With r2SCAN+rVV10, we obtain for monoclinic Rb3CePr2S6 in C2/m a volume of 30 Å³/atom.

With DFT-r2SCAN, we obtain for tetragonal MgInRhO4 in P4122 a volume of 12 Å³/atom.

With DFT-r2SCAN, we obtain for orthorhombic Au4InBi in Cmcm a volume of 21 Å³/atom.

Calculations on monoclinic YPu2F8 in C2/m with r2SCAN+U yield a volume of 17 Å³/atom.

With DFT-r2SCAN, we obtain for orthorhombic PdIn5 in Pmma a volume of 23 Å³/atom.

Calculations on monoclinic InAlF4 in C2/c with DFT-r2SCAN yield a volume of 13 Å³/atom.

With DFT-r2SCAN, we obtain for monoclinic Ce6Am4O19 in Cm a volume of 14 Å³/atom.

Calculations on monoclinic Ta4V2Si3C3 in C2/c with DFT-r2SCAN yield a volume of 13 Å³/atom.

With DFT-r2SCAN, we obtain for orthorhombic Pd2HfGe in Cmcm a volume of 16 Å³/atom.

With DFT-r2SCAN, we obtain for La6CoNiAg2 in R-3 a volume of 30 Å³/atom.

With DFT-r2SCAN, we obtain for La2Cu3ZnSn4 in P-4m2 a volume of 22 Å³/atom.

With r2SCAN+rVV10, we obtain for orthorhombic C4H6N8O4 in Fdd2 a volume of 9 Å³/atom. When it is measured, the volume is 9.44 Å³/atom (295 K, diffraction).

Calculations on Na3La2PuS6 in C2/m with r2SCAN+rVV10 yield a volume of 25 Å³/atom.

Calculations on EuNbO4 in I41/a with DFT-r2SCAN yield a volume of 13 Å³/atom.

With r2SCAN+U, we obtain for orthorhombic BiMn2OsO8 in Cmmm a volume of 11 Å³/atom.

With DFT-r2SCAN, we obtain for orthorhombic FeNiB in Pnma a volume of 9 Å³/atom.